First-principles data

tetragonal Ga₅H₉ (I4mm), at a pressure of 2 GPa | r²SCAN+D3(BJ) | theoretical Eg (direct) 2.312 eV
trigonal IrKSe₂ (P3̄m1), using the KIrS₂ cell parameters | HSE06 | theoretical Eg (direct) 2.256 eV | Hill-averaged shear modulus GH 45.78 GPa | polycrystalline Young's modulus (Hill) 121.2 GPa | elastic modulus C11 186.1 GPa | elastic modulus C12 102.2 GPa | elastic modulus C13 79.67 GPa
NaAgO2 (Cmcm) | GW (G₀W₀@HSE06) | theoretical Eg (direct) 3.371 eV
rhombohedral SnZnO₃ (R32) | PBEsol+D3(BJ) | theoretical Eg (direct) 1.187 eV [measured: SnZnO3 (R-3): optical gap = 3.7 eV (at an unstated temperature, by optical absorption)]
tetragonal InBa₂SbO₆ (P4/mmm) | HSE12s | theoretical Eg (direct) 2.846 eV
monoclinic Cu₂KRb₃As₂ (Pm) | HSE06 | theoretical Eg (direct) 1.698 eV
monoclinic TaBiBa₂O₆ (C2/m), +1.5% uniaxial deformation along [001], cell otherwise fixed | TASK | theoretical Eg (direct) 3.464 eV [measured: TaBiBa2O6 (R-3): band gap = 3.2 eV (film, 40 nm, optical absorption)]
orthorhombic HgCd₇SeTe₇ (Pmm2) | M06 | theoretical Eg (direct) 1.464 eV
tetragonal Sn₄Ti₂SrBaO₁₂ (I4mm), +2% (001) biaxial strain | evGW0@r²SCAN | theoretical Eg (direct) 3.708 eV
monoclinic Sn₄Se₃SC₄N₄F₄ (Pm), -0.75% (001) biaxial strain | B3PW91 | theoretical Eg (direct) 4.023 eV
Ca4H6BrCl (C2/m), +3% uniaxial strain along [010], other dimensions held | B3PW91 | theoretical Eg (direct) 3.156 eV
monoclinic Sn₂ZnCdK₄ (C2/m) | HSE06 | theoretical Eg (direct) 0.835 eV
rhombohedral Sb₂Se₂Te (R3̄m), -2% axial strain in the [112̄0] direction | rSCAN | theoretical Eg (direct) 0.655 eV
trigonal ZnHg₃Mg₂S₆ (P3m1), using the Cd₂Hg₃ZnS₆ cell parameters | HSE06 | theoretical Eg (direct) 1.379 eV
trigonal Zn₄Pb₃CdSe₈ (P3m1) | HSE06 | theoretical Eg (direct) 1.258 eV
orthorhombic InB₃N₂As₂ (Pmm2) | HSE06 | theoretical Eg (direct) 0.512 eV
Cd2Mg3S3Se2 (Imm2) | HSE06 | theoretical Eg (direct) 2.831 eV
triclinic C₅H₅N₃S (P1̄) | HSE06+D3 | theoretical Eg (direct) 3.099 eV
triclinic C₁₀H₆Se₂ (P1̄), (001) biaxial strain, ε∥ = +2%, ε⊥ = 0 | HSEsol | theoretical Eg (direct) 3.230 eV
monoclinic ZnHgMg₂Te₄ (Cm) | GW (G₀W₀@HSE06) | theoretical Eg (direct) 2.226 eV
monoclinic InSc₃Li₄Te₈ (C2/m) | HSE06 | theoretical Eg (direct) 0.525 eV | harmonic average of the effective mass of holes over crystal directions 0.319 m_e
monoclinic S (C2/c), at a pressure of 3 GPa | HSE06+D3 | theoretical Eg (direct) 2.654 eV
C20H16Br2 (P-1), at 1.5 GPa | HSE06+D3 | theoretical Eg (direct) 4.248 eV
C18H16Cl2N4Pd (P-1), at 2 GPa | LDA | theoretical Eg (direct) 2.479 eV